First-principles data

1. Sr2HfSe4 (I4/mmm), on the lattice of Ba2HfSe4: DFT (r2SCAN) lowest Γ-point phonon frequency excluding acoustic modes (imaginary reported as negative) -41.35 cm-1
2. Ga₄Al₄P₃As₅ (Cm, #8): DFT (r2SCAN) lowest Γ-point phonon frequency excluding acoustic modes (imaginary reported as negative) 64.16 cm-1
3. AuIn2Ga (R3m): DFT-PBEsol lowest Γ-point phonon frequency excluding acoustic modes (imaginary reported as negative) 75.44 cm-1
4. B2 FeSi, (001) biaxial strain, ε∥ = +3%, ε⊥ = 0: DFT (r2SCAN) lowest Γ-point phonon frequency excluding acoustic modes (imaginary reported as negative) 286.4 cm-1
5. AlW₂C₂ (Immm, #71): SevenNet-l3i5 (machine-learned potential) (remark: doubtful: it relaxed to a cell whose proportions differ from the given one's by over 8%) lowest Γ-point phonon frequency excluding acoustic modes (imaginary reported as negative) 114.2 cm-1
6. Sr₄Pt (P2/m, #10), fixed Ba₄Pt cell: DFT (r2SCAN) lowest Γ-point phonon frequency excluding acoustic modes (imaginary reported as negative) 22.19 cm-1
7. corundum V₂O₃ (R3̄c, #167), (112̄0) biaxial strain, ε∥ = +2%, ε⊥ = 0: DFT (r2SCAN) (remark: doubtful) lowest Γ-point phonon frequency excluding acoustic modes (imaginary reported as negative) -272.4 cm-1
8. La₂Ga₂AlAs₅ (I4̄m2, #119): DFT-PBEsol lowest Γ-point phonon frequency excluding acoustic modes (imaginary reported as negative) -37.96 cm-1
9. Sr2Ag2PAs (P-6m2), at 4 GPa: optB86b-vdW lowest Γ-point phonon frequency excluding acoustic modes (imaginary reported as negative) 47.64 cm-1
10. AgZnPO₄ (I4̄, #82): DFT-PBEsol lowest Γ-point phonon frequency excluding acoustic modes (imaginary reported as negative) 48.83 cm-1, average lattice thermal conductivity at 300 K 0.979 W/m-K, κL perpendicular to c at 300 K 1.027 W/m-K, c-axis κ_lat at 300 K 0.881 W/m-K, mean phonon thermal conductivity κph at 300 K, excluding phonon-isotope scattering 0.980 W/m-K
11. Heusler YPd₂Sn: DFT (LDA) lowest Γ-point phonon frequency excluding acoustic modes (imaginary reported as negative) 67.96 cm-1
12. KO (P63/mmc): DFT (LDA) lowest Γ-point phonon frequency excluding acoustic modes (imaginary reported as negative) 78.23 cm-1, direction-averaged optical dielectric constant 2.772, static refractive index n(0) averaged over directions 1.665, Δn (ne − no) 0.059
13. Ca₄BiTe₂I (I4/mmm, #139): DFT-PBEsol lowest Γ-point phonon frequency excluding acoustic modes (imaginary reported as negative) 47.32 cm-1
14. LaRhPt (Imma, #74): MACE-MPA-0 (machine-learned potential) lowest Γ-point phonon frequency excluding acoustic modes (imaginary reported as negative) 61.24 cm-1
15. CdSiN₂ (I4̄2d, #122), (001) biaxial strain, ε = -2.4%: PET-MAD-S 1.6+D3(BJ) (machine-learned potential) lowest Γ-point phonon frequency excluding acoustic modes (imaginary reported as negative) 121.1 cm-1
16. VP₄ (C2/c, #15), (100) biaxial strain, ε = -0.8%: DFT-PBEsol lowest Γ-point phonon frequency excluding acoustic modes (imaginary reported as negative) 152.0 cm-1
17. NaAg₃TiS₄ (P4̄3m, #215): DFT-PBEsol lowest Γ-point phonon frequency excluding acoustic modes (imaginary reported as negative) 41.92 cm-1, direction-averaged optical dielectric constant 5.637, average lattice thermal conductivity at 300 K 2.287 W/m-K, mean phonon thermal conductivity κph at 300 K, excluding phonon-isotope scattering 2.293 W/m-K, static refractive index n(0) averaged over directions 2.374, Δn (ne − no) 0.000
18. CdPb2SnTe4 (P2/m): DFT (r2SCAN) lowest Γ-point phonon frequency excluding acoustic modes (imaginary reported as negative) 18.13 cm-1
19. ScInAl₂O₆ (P3̄m1, #164): DFT-PBEsol lowest Γ-point phonon frequency excluding acoustic modes (imaginary reported as negative) 110.0 cm-1, direction-averaged optical dielectric constant 4.048, static refractive index n(0) averaged over directions 2.012, Δn (ne − no) -0.070
20. Ga₄AlN₄As (I4̄m2, #119): DFT (r2SCAN) lowest Γ-point phonon frequency excluding acoustic modes (imaginary reported as negative) 78.78 cm-1
21. CsK₂Br₃ (Immm, #71), at 6 gigapascals: DFT (r2SCAN) lowest Γ-point phonon frequency excluding acoustic modes (imaginary reported as negative) 21.70 cm-1, direction-averaged optical dielectric constant 2.794, static refractive index n(0) averaged over directions 1.671
22. KAgF₂ (P6₃/mmc, #194), (112̄0) biaxial strain, ε = +1.5%: r2SCAN+D3(BJ) lowest Γ-point phonon frequency excluding acoustic modes (imaginary reported as negative) 34.43 cm-1, direction-averaged optical dielectric constant 2.567, static refractive index n(0) averaged over directions 1.602
23. AlB2-type NbB₂ (P6/mmm, #191): DFT (LDA) lowest Γ-point phonon frequency excluding acoustic modes (imaginary reported as negative) 438.2 cm-1
24. m-HfO₂, shear strain of +2.25% between the [001] and [010] directions: DFT-PBEsol lowest Γ-point phonon frequency excluding acoustic modes (imaginary reported as negative) 114.3 cm-1, direction-averaged optical dielectric constant 4.949, static refractive index n(0) averaged over directions 2.224; vs experiment: HfO2 (monoclinic, P21/c): refractive index 2.01 (film, at 550 nm, spectroscopic ellipsometry); unstrained HfO2 (phase not stated): electronic permittivity 4 (refractive index squared)